DFT results

* Al9Co2Rb [P6/mmm]: r2SCAN average formation energy E_f for a vacancy set 1.78 eV
* BiIn16As15 [I-43m]: r2SCAN+rVV10, quasi-harmonic to first order average linear CTE at 300 K (r2SCAN) 5.1 ppm/°C, linear thermal expansivity α averaged from 300 K to 1000 K using the r2SCAN meta-GGA 5.4 ppm/°C, thermodynamic Gruneisen parameter γth at T = 300 K from the r2SCAN meta-GGA 0.64, r2SCAN thermal pressure coefficient at 300 K 0.88 MPa/K
* Zr5Al3C [P63/mcm], (11-20) surface: r2SCAN work function 4.42 eV
* ZnV2O4 [I41/a]: r2SCAN+U volume 10.6 A^3/atom [observed: ZnV2O4 (Fd-3m): volume = 10.62 Å³/atom (diffraction)]